DFT results

monoclinic TaTe₂ (C2/m, monoclinic), (001) in-plane biaxial strain of -1.5% / LDA+SOC / average DOS within approximately ±0.2 eV of the Fermi level 0.381 states/eV per atom
monoclinic NbTa₃N₄ (C2/c, monoclinic) / PET-OMat-S (machine-learned potential) / cell volume per atom 11 Å³ per atom
Ga₂TeSe, two-dimensional crystal, εxx = +4.5%, other strain components zero, x ∥ shortest lattice vector / DFT (r2SCAN) (remark: doubtful) / CBM depth below vacuum 4.4 eV
orthorhombic S (Pbam, orthorhombic), uniaxial strain ε = +2% along [001] / r2SCAN+rVV10 / average DOS within approximately ±0.2 eV of the Fermi level 0.475 states/eV per atom / avg. Fermi velocity vF 7.513 10⁵ m/s
CrCl₃, two-dimensional crystal, biaxial strain ε∥ = +3% / DFT (PBEsol) / CBM depth below vacuum 4.9 eV
tetragonal RuSnSr₂O₆ (I4/m, tetragonal) / MACE-MPA-0 (machine-learned potential) / cell volume per atom 13 Å³ per atom
orthorhombic Ge₂ZrSiO₆ (Amm2, orthorhombic) / DFT (PBEsol) / average electron effective mass 0.47 m0
rock salt LiCl (Fm3̄m, cubic) / DFT (r2SCAN) / computed E_gap 7.4 eV [measured: band gap 9.5 eV (NaCl structure, approximate value)]
trigonal Sn₂AuPd₂Ag (P3m1, trigonal) / MS2 / average DOS within approximately ±0.2 eV of the Fermi level 0.298 states/eV per atom
trigonal Na₃Cl₂I (P3̄m1, trigonal), (0001) in-plane biaxial strain of +2.4% / DFT (PBE) (remark: without LO-TO splitting) / highest Γ-point phonon frequency 200 cm⁻¹
CuSe (F-43m) / r2SCAN+D4 / average DOS within approximately ±0.2 eV of the Fermi level 0.775 states/eV per atom / avg. Fermi velocity vF 5.483 10⁵ m/s
trigonal Pb₄Sn₄C₅Ge₃ (P3m1, trigonal) / DFT (PBE) / average DOS within approximately ±0.4 eV of the Fermi level 0.295 states/eV per atom
MnFeCoNi (Pmm2), +1.6% biaxial strain in the (001) plane / DFT (PBEsol) / total magnetic moment per atom 0.9 μB per atom [measured: unstrained MnFeCoNi (fcc, Fm-3m): saturation moment per atom 0.19 μB (as-cast, not at 0 K)]
monoclinic ZrGeO₄ (P2/c, monoclinic) / r2SCAN+D3(BJ)-ATM (remark: doubtful) / direction-averaged hole mass mh (harmonic mean) 2.383 m0
orthorhombic CoCdO₂ (Pmmm, orthorhombic) / vdW-DF-C09 / average DOS within approximately ±0.4 eV of the Fermi level 0.868 states/eV per atom / largest local magnetic moment (spin contribution) 2.435 μ_B
hexagonal HfB₂ / PET-OMat-S (machine-learned potential) / cell volume per atom 10 Å³ per atom [measured: volume 9.90 Å³/atom (diffraction)]
V2WMoTe8 (Pmm2), +1.5% biaxial strain in the (010) plane, other dimensions held / rev-vdW-DF2 / mean nearest-neighbour (NN) spacing 2.708 Å / d_min(Te–first shell) 2.695 Å / longest Te bond length in the first coordination shell 2.755 Å
MgY2O4 (I4/mmm) / rSCAN / average electron effective mass 0.52 m0
orthorhombic FeRu (Cmmm, orthorhombic), under 16 GPa pressure / DFT (PBEsol) / total magnetic moment per atom 1.5 μB per atom
tetragonal Ti₂SrBaO₆ (P4/mmm, tetragonal), uniaxial strain ε = +1.2% along [100] / DFT (PBEsol) (remark: doubtful) / direction-averaged hole mass mh (harmonic mean) 1.158 m0
orthorhombic Sc₃Y₂N₅ (Immm, orthorhombic) / DFT (PBEsol) / cell volume per atom 12 Å³ per atom
trigonal HfCr₂CN₂ (P3m1, trigonal) / DFT (PBE) / total magnetic moment per atom 0.8 μB per atom
monoclinic Ga₂AlBN₄ (Pm, monoclinic) / DFT (PBE) (remark: without LO-TO splitting) / highest Γ-point phonon frequency 903 cm⁻¹
orthorhombic LiNaB₂F₈ (Amm2, orthorhombic) / PET-MAD-S 1.6 (machine-learned potential) / formation energy from the elements -3.2 eV per atom
orthorhombic NiPdGeSi (Pmn2₁, orthorhombic), (001)-plane biaxial strain: -3%, cell clamped out of plane / MACE-MPA-0 (machine-learned potential) / E(ε) − E(0) 27.88 meV atom⁻¹ / average of the two in-plane principal stresses (tension taken as positive) -11.48 GPa
tetragonal Hf₂PbBaO₆ (P4/mmm, tetragonal) / DFT (PBEsol) / cell volume per atom 14 Å³ per atom
hexagonal Nb₂TaP₃ (P6̄m2, hexagonal) / DFT (r2SCAN) / elastic modulus C44 191.0 GPa
Li3Co2CuO6 (C2/m) / DFT (PBEsol) / total magnetic moment per atom 0.2 μB per atom
tetragonal Pd₆TaSc (P4/mmm, tetragonal) / DFT (PBEsol) (remark: doubtful) / average DOS within approximately ±0.2 eV of the Fermi level 0.234 states/eV per atom
tetragonal InCoRuTa (P4mm, tetragonal), in the TaRuCoAl lattice / DFT (PBE) / mean nearest-neighbour (NN) spacing 2.599 Å / ⟨dNN⟩ (In site, 14-fold coordination) 2.835 Å
Ge4STe3 (Pm), +3% biaxial strain in the (010) plane / r2SCAN+rVV10 / E(ε) − E(0) 9.578 meV atom⁻¹ / average of the two in-plane principal stresses (tension taken as positive) 1.905 GPa
hexagonal ZnBC (P6̄m2, hexagonal) / DFT (r2SCAN) (remark: doubtful) / avg. Fermi velocity vF 8.867 10⁵ m/s